Calculated properties

Within r2SCAN+U, rhodonite (Mn4CaSi5O15) is found to have a bulk modulus of 108 GPa.

Experimentally, CrNaSi2O6 (C2/c) has a bulk modulus of 127.5 GPa (single crystal, single-crystal X-ray P-V data to 9.28 GPa). Within r2SCAN+U, kosmochlor (CrNaSi2O6) is found to have a bulk modulus of 133 GPa.

CrNi8Zn7O16 (C2/m) was studied in r2SCAN+U, where its bulk modulus equals 198 GPa.

Ga3Hf2Sc (Imm2) was studied in r2SCAN, where its bulk modulus equals 114 GPa.

RhAl8Cd15Ag8O32 (I-4) was studied in r2SCAN, where its bulk modulus equals 113 GPa.

Within r2SCAN, MnCoGa (I4mm) is found to have a bulk modulus of 157 GPa.

L10 TiGa (P4/mmm) was studied in r2SCAN, where its bulk modulus equals 128 GPa.

In2Y6O (Fm-3m) was studied in r2SCAN+rVV10, where its bulk modulus equals 66 GPa.

Experimentally, AlKSi3O8 (P-1) has a bulk modulus of 55.4 GPa (microcline, single crystal, 298 K, adiabatic). Within r2SCAN, microcline (AlKSi3O8) is found to have a bulk modulus of 64 GPa.

β-MnB was studied in r2SCAN, where its bulk modulus equals 271 GPa.

Zn2TeS (Cm) was studied in r2SCAN+rVV10, where its bulk modulus equals 64 GPa.

Au8Ta (I4/mmm) was studied in r2SCAN, where its bulk modulus equals 159 GPa.

Within r2SCAN, BeGeN2 (C222) is found to have a bulk modulus of 211 GPa.

Lu2Ge2O7 (C2/m) was studied in r2SCAN, where its bulk modulus equals 142 GPa.

YGeO (P4/nmm) was studied in r2SCAN, where its bulk modulus equals 81 GPa.

Experimentally, Cr2CoO4 (Fd-3m) has a bulk modulus of 209 GPa (powder, synchrotron XRD in diamond anvil cell). cochromite (Cr2CoO4) was studied in r2SCAN+U, where its bulk modulus equals 198 GPa.

CuBa2S3 (Immm) was studied in r2SCAN, where its bulk modulus equals 50 GPa.

Pb3SnS4 (Pm-3m) was studied in r2SCAN+rVV10, where its bulk modulus equals 61 GPa.

V5Ge (P-3c1) was studied in r2SCAN, where its bulk modulus equals 194 GPa.

GaSiSe (R-3m) was studied in r2SCAN, where its bulk modulus equals 29 GPa.

GdNiGa2 (Cmmm) was studied in r2SCAN, where its bulk modulus equals 102 GPa.

Within r2SCAN, ordered Zr0.75Ti0.25Fe2 (R3m) is found to have a bulk modulus of 138 GPa.

Within r2SCAN, LaTl3O6 (P21/m) is found to have a bulk modulus of 127 GPa.

MgCaF4 (C2/c) was studied in r2SCAN, where its bulk modulus equals 85 GPa.

Within r2SCAN, BiPt3SbSe2 (C2/m) is found to have a bulk modulus of 79 GPa.

Within r2SCAN, ZrAs (Fm-3m) is found to have a bulk modulus of 126 GPa.

Cr23C6-type Fe23B6 (Fm-3m) was studied in r2SCAN, where its bulk modulus equals 191 GPa.

CuGePS (Pca21) was studied in r2SCAN, where its bulk modulus equals 85 GPa.

YLi5S4 (Immm) was studied in r2SCAN, where its bulk modulus equals 43 GPa.

RhTiMg (P4/nmm) was studied in r2SCAN, where its bulk modulus equals 99 GPa.

Within r2SCAN, Mo7RhBa24O48 (P-1) is found to have a bulk modulus of 94 GPa.

Zn4Y8Ba5O21 (I4/m) was studied in r2SCAN+rVV10, where its bulk modulus equals 136 GPa.